Calculated properties

We ran TPSS on strontium calcium silicide (SrCaSi) (Pnma) (+1% biaxial strain in the (001) plane) and found that its calculated smallest direct gap is 0.529 eV.
When magnesium cadmium calcium selenide (Mg2CdCaSe4) (Cm) (+3% biaxial strain in the (001) plane, other dimensions held) is calculated with PBE+D3, the calculated smallest direct gap is 1.717 eV.
We ran GW (G₀W₀@PBE) on B4 MgO (+2% biaxial strain in the (10-10) plane, other dimensions held) and found that its calculated smallest direct gap is 5.313 eV. As measured, unstrained MgO (rocksalt, Fm-3m) has a band gap of 7.77 eV (300 K).
When TaSbO5 (I4mm) is calculated with LDA, the calculated smallest direct gap is 1.691 eV.
We ran B3LYP on scandium niobium oxide (ScNbO4) (P-4m2) and found that its calculated smallest direct gap is 3.884 eV. In the lab, ScNbO4 (monoclinic wolframite-type, P2/c) shows a band gap of 4.8 eV (powder, UV-vis diffuse reflectance).
We ran r²SCAN on GaTe (R3m) and found that its calculated smallest direct gap is 0.889 eV. In experiments on GaTe (P63/mmc), the smallest direct gap is 1.45 eV (film, optical transmission).
We ran HSE06@PBE on aluminum tantalum oxide (AlTaO4) (C2/m) and found that its calculated smallest direct gap is 6.233 eV.
We ran r2SCANh on CsLiS (P63/mmc) and found that its calculated smallest direct gap is 3.492 eV.
When LuScGa6N8 (C2/m) is calculated with HSEsol, the calculated smallest direct gap is 1.302 eV.
When Cd3S2Se (P3m1) (-2% biaxial strain in the (0001) plane) is calculated with GW (G₀W₀@PBE), the calculated smallest direct gap is 1.222 eV.
When barium tin titanium oxide (Ba2SnTiO6) (P4/mmm) (+1.6% biaxial strain in the (001) plane) is calculated with GGA-PBEsol, the calculated smallest direct gap is 2.217 eV.
We ran HSEsol on ScGa2Al3N6 (Cm) and found that its calculated smallest direct gap is 4.444 eV.
We ran HSE06@PBE on Pb5Ge3O8 (Cm) and found that its calculated smallest direct gap is 1.786 eV.
We ran GGA-PBEsol on gallium aluminum arsenide (Ga5AlAs6) (P3m1) (-1.2% biaxial strain in the (0001) plane) and found that its calculated smallest direct gap is 0.654 eV.
We ran GGA-PBE on cesium indium selenide (CsInSe3) (P21/c) and found that its calculated smallest direct gap is 1.402 eV.
We ran GLLB-SC on alpha-NaFeO2-type SrHfN2 and found that its calculated smallest direct gap is 2.175 eV.